DFT results

Within DFT-PBE, cubic YPb₃ [Pm3̄m, No. 221] is found to have an average volume per atom of 29.4 Å³ per atom. Experiment gives it a volume of 27.89 Å³/atom (diffraction).

Within PET-MAD-S 1.6+D3(BJ) (machine-learned potential), tetragonal ZnInAlS₄ [I4̄, No. 82] is found to have an average volume per atom of 21.9 Å³ per atom.

beta-cristobalite SiO₂ [I4̄2d, No. 122] (+0.5% biaxial strain in the (001) plane) was studied in SevenNet-0+D3(BJ) (machine-learned potential), where its average volume per atom equals 14.9 Å³ per atom. As measured, unstrained SiO2 (P3121) has a volume of 12.56 Å³/atom (diffraction).

Within DFT (LDA), monoclinic SnGeGaSb₃Te₈ [Pm, No. 6] (+2.4% uniaxial strain along [010]) is found to have an average volume per atom of 28.9 Å³ per atom.

Within PET-OMAD-S (machine-learned potential), HfZr2TiO8 [C222] (+1% biaxial strain in the (001) plane) is found to have an average volume per atom of 13.5 Å³ per atom.

tetragonal ScMnBC [P4mm, No. 99] was studied in DFT-PBEsol, where its average volume per atom equals 10.7 Å³ per atom.

Within GFN1-xTB (tight binding), orthorhombic NbTi₃O₈ [Immm, No. 71] is found to have an average volume per atom of 9.4 Å³ per atom.

Within PET-OMat-S (machine-learned potential), orthorhombic ordered GaP₀.₂₅As₀.₇₅ [Amm2, No. 38] (+3% biaxial strain in the (001) plane) is found to have an average volume per atom of 23.8 Å³ per atom.

Within Stillinger-Weber (force field), trigonal CdHgZnTe₃ [P3m1, No. 156] is found to have an average volume per atom of 31.9 Å³ per atom.

AlBN2 [Cm] (+1.6% biaxial strain in the (100) plane) was studied in PET-MAD-S 1.6 (machine-learned potential), where its average volume per atom equals 9.1 Å³ per atom.

cubic ZnTiIr₂ [Fm3̄m, No. 225] was studied in DFT (LDA), where its average volume per atom equals 13.6 Å³ per atom.

Within PBE+U, olivine-type LiFeAsO₄ is found to have an average volume per atom of 11.7 Å³ per atom.

Within PET-MAD-S 1.6 (machine-learned potential), W3Mo5 [P2/m] is found to have an average volume per atom of 15.9 Å³ per atom.

Within DFT-r2SCAN, cubic TaO₂ [Pa3̄, No. 205] is found to have an average volume per atom of 10.7 Å³ per atom. Measurements on TaO2 (I41/a) find a volume of 11.31 Å³/atom (diffraction).

cubic CuGa [Pm3̄m, No. 221] was studied in DFT-PBEsol, where its average volume per atom equals 13.6 Å³ per atom.

Within PET-OMAD-S (machine-learned potential), tetragonal Co₂HfSi₂ [I4/mmm, No. 139] (+1.6% uniaxial strain along [001]) is found to have an average volume per atom of 13.1 Å³ per atom.

Within vdW-DF-cx, trigonal TaSnPtS₆ [P3m1, No. 156] is found to have an average volume per atom of 20.1 Å³ per atom.

Within DFT-PBEsol, monoclinic Ti₅Pt₃Si₈ [Pm, No. 6] is found to have an average volume per atom of 14.5 Å³ per atom.

PdSe2 [Pa-3] was studied in DFT-PBEsol, where its average volume per atom equals 19.4 Å³ per atom. Experimentally, PdSe2 (Pbca) has a volume of 21.20 Å³/atom (diffraction).

Within MACE-MPA-0 (machine-learned potential), Hf3ZrO8 [I-42m] (-1% uniaxial strain along [001]) is found to have an average volume per atom of 11.3 Å³ per atom.

Within DFT-PBE, hexagonal ZnTe [P6₃mc, No. 186] is found to have an average volume per atom of 29.5 Å³ per atom. Measurements on it find a volume of 27.59 Å³/atom (diffraction).

Within rVV10, ZnSiP2 [P3m1] is found to have an average volume per atom of 19.8 Å³ per atom.

hexagonal CoFe [P6̄m2, No. 187] was studied in WC (remark: doubtful: a missing or small moment may come from starting with too little spin, or none), where its average volume per atom equals 9.9 Å³ per atom. In the lab, CoFe (Pm-3m) shows a volume of 11.66 Å³/atom (diffraction).

orthorhombic ordered In₀.₅Ga₀.₅Te [I222, No. 23] was studied in SevenNet-0 (machine-learned potential) (remark: doubtful: it relaxed to a cell whose proportions differ from the given one's by over 8%), where its average volume per atom equals 31.6 Å³ per atom.

orthorhombic Ba₂TiSnO₆ [Pmm2, No. 25] (+1.2% biaxial strain in the (100) plane) was studied in rigid-ion Morse (force field) (remark: doubtful), where its average volume per atom equals 13.6 Å³ per atom.

Within PET-OMAD-S+D3(BJ) (machine-learned potential), trigonal Ga₈N₅P₃ [P3m1, No. 156] (+3% biaxial strain in the (0001) plane) is found to have an average volume per atom of 14.5 Å³ per atom.

monoclinic ordered Ga₀.₂₅Al₀.₇₅N [Pm, No. 6] (-1% uniaxial strain along [100]) was studied in DFT-PBE, where its average volume per atom equals 10.8 Å³ per atom.

Within DFT-PBE, orthorhombic FeNiGe₂ [Pmc2₁, No. 26] (-1.5% biaxial strain in the (001) plane) is found to have an average volume per atom of 13.4 Å³ per atom.

Within DFT-PBEsol, LaYO3 [P3m1] is found to have an average volume per atom of 14.6 Å³ per atom.

Within optB88-vdW, orthorhombic ordered SrHf₀.₅Zr₀.₅O₃ [Pmm2, No. 25] (at 6 GPa) (remark: doubtful) is found to have an average volume per atom of 13.8 Å³ per atom.

tetragonal Li₂FeTe₂ [P4̄m2, No. 115] was studied in PET-OMat-S (machine-learned potential) (remark: not the ground state), where its average volume per atom equals 25.9 Å³ per atom.

Within DFT-PBEsol, tetragonal SrCaHfSnO₆ [I4̄, No. 82] is found to have an average volume per atom of 13.0 Å³ per atom.